Calculated properties

compound	symmetry	system	functional	result	experimental value
Rb2AuSb	Cmcm	-	HSE	calculated bandgap 1.67 eV	-
SrAcVTcO6	P21/m	-	r²SCAN	magnetization M 0.10 μB per atom	-
EuBi3O4Br4	P4mm	-	the Hubbard-I limit (on PBEsol, with multiplets scaled to measurement)	valence-band-to-4f charge-transfer energy 2.5 eV; lanthanide valence in the Hubbard-I approximation 3	-
LaAuAs2	Amm2	-	r²SCAN	magnetization M 0.00 μB per atom	-
Li3Mn3GeAs2	P-62m	-	r²SCAN	atomic volume 15.9 Å3/atom	-
Ba3SeF4	R-3m	-	r²SCANh	magnetization M 0.00 μB per atom	-
Na2Sr3V2F12	C2/m	-	r²SCAN+U	atomic volume 15.4 Å3/atom	-
NaBaAg2Te4	P4mm	-	r²SCAN+rVV10	formation energy from the elements -0.80 eV/atom	-
hexagonal TaB2	-	-	r²SCAN	G-modulus 206 GPa; E 507 GPa	shear modulus 228 GPa (powder), Young's modulus 478 GPa (ceramic, 298 K, extrapolated to zero porosity)
LaB3O6	C2	-	r²SCAN	formation energy from the elements -2.93 eV/atom	-
Sr2La2Cu3O10	I4/mmm	-	r²SCAN	mass per unit volume 6.55 g/cc; E_coh 5.20 eV/atom; electronic density of states at the Fermi level N(EF) 0.169 per eV per atom	-
Sc6CoSn2	P-62m	-	GGA-PBE	formation energy from the elements -0.48 eV/atom	-
HgPdS2	C2/m	-	r²SCAN+rVV10	lowest optical phonon frequency ω_opt(Γ) 61 cm-1; frequency of the highest optical mode at q = 0 neglecting LO–TO splitting 340 cm-1	-
Mn3Al2B3O12	Ia-3d	-	r²SCAN+U	mass per unit volume 4.47 g/cc; E_compound − E_competing phases 131 meV/atom	-
SrHgTe2	R-3m	-	r²SCAN+rVV10	magnetization M 0.00 μB per atom	-
H3AsO4	P1	without spin polarization	r²SCAN+rVV10	mass per unit volume 3.25 g/cc; E_coh 3.83 eV/atom	-
Rb2HgBeF6	Fm-3m	-	PBE0	calculated bandgap 5.38 eV	-
LuSI	Pmmn	-	r²SCANh	magnetization M 0.00 μB per atom	-
CaCrF4	I4/mcm	-	r²SCAN	atomic volume 12.9 Å3/atom	-
LuTiO3	R32	-	r²SCAN	calculated bandgap 0.45 eV	-
TaBe2B5	P-4m2	-	r²SCAN	formation energy from the elements 0.02 eV/atom	-
TlPb2Br5	I4/mcm	-	r²SCAN+rVV10	atomic volume 30.7 Å3/atom	-
Cs2NaCd3	P63/mmc	no spin	r²SCAN	formation energy from the elements -0.01 eV/atom	-
HfRe2	Fd-3m	-	r²SCAN	atomic volume 17.1 Å3/atom	-
AgMg2InTe4	I-4	-	r²SCAN	r2SCAN electronic dielectric constant 6.54	-
NaPt6Zn4In	I4/mmm	-	r²SCAN	formation energy from the elements -0.57 eV/atom	-
MgZrIr2	Fm-3m	-	r²SCAN	bulk modulus B 194 GPa	-
CrRuCl6	P2_1/m	-	r²SCAN+U	mass per unit volume 3.24 g/cc	-
PdClF	P2_1/c	-	r²SCAN	atomic volume 19.0 Å3/atom	-
Sb2SeS2	P2_1	-	r²SCAN+rVV10	E_compound − E_competing phases 46 meV/atom	-
Cu2O(SeO4)	C2/m	-	r²SCAN+rVV10	atomic volume 12.4 Å3/atom	-
LiBeBN2	Cccm	-	r²SCAN	calculated minimum direct band gap 4.68 eV	-